Calculations on manganese telluride (space group P6₃/mmc, #194) (-1% biaxial strain in the (0001) plane) with DFT (LDA) yield a volume of 21 Å³/atom. In the lab, unstrained MnTe (P63/mmc) shows a volume of 25.20 Å³/atom (diffraction).

With PET-MAD-S 1.6 (machine-learned potential), we obtain for ordered Si₀.₅Ge₀.₅ (space group P6̄m2, #187) (-1.5% biaxial strain in the (10-10) plane) a volume of 21 Å³/atom.

Calculations on PbSi₄C₃Ge₂ (space group Imm2, #44) with PET-OMAD-S (machine-learned potential) (remark: doubtful: it includes the strain energy of another functional's geometry) yield an energy of formation of 0.3 eV/atom.

Calculations on C₇H₈S (space group P2₁, #4) (at 6 GPa) with rVV10 (remark: doubtful) yield a mean electron mass of 1.69 m_e.

Calculations on AlMg₂NaSeS₃ (space group Cm, #8) (+2% biaxial strain in the (010) plane) with DFT (PBEsol) yield a mean electron mass of 0.25 m_e.

With HSE03, we obtain for RuV₅Ge₂ (space group P4̄m2, #115) (-2.4% uniaxial strain along [100]) a density of states within about 0.2 eV of the Fermi level of 0.412 states/eV per atom, an energy relative to the unstrained cell of 8.590 meV/atom and a uniaxial stress, positive in tension of -9.081 GPa.

With WC, we obtain for ZnNi₆Mn (space group P6̄m2, #187) (remark: doubtful: it includes the strain energy of another functional's geometry) an energy of formation of -0.1 eV/atom.

Calculations on Ni₃Sb₂ (space group Ibam, #72) (+2% biaxial strain in the (001) plane) with HISS yield a theoretical band gap of 0.0 eV.

With HSE06+BSE, we obtain for AgCuN₂C₂O₂ (space group P1̄, #2) (P-1 order with 100% unlike pairs) a binding energy of the lowest direct exciton of 0.756 eV, an energy of the lowest bright exciton of 2.744 eV and a refractive index at 589 nm with excitons of 2.326.

Calculations on CrFe5Pd (space group R3m) with SevenNet-l3i5 (machine-learned potential) yield a volume of 12 Å³/atom.

With BEEF-vdW, we obtain for GaB₃NP₃ (space group Pm, #6) a density of states within about 0.2 eV of the Fermi level of 0.072 states/eV per atom.

Calculations on ordered Rb₀.₂₅K₁.₇₅O (space group Imm2, #44) with DFT (PBEsol) yield a theoretical band gap of 0.6 eV.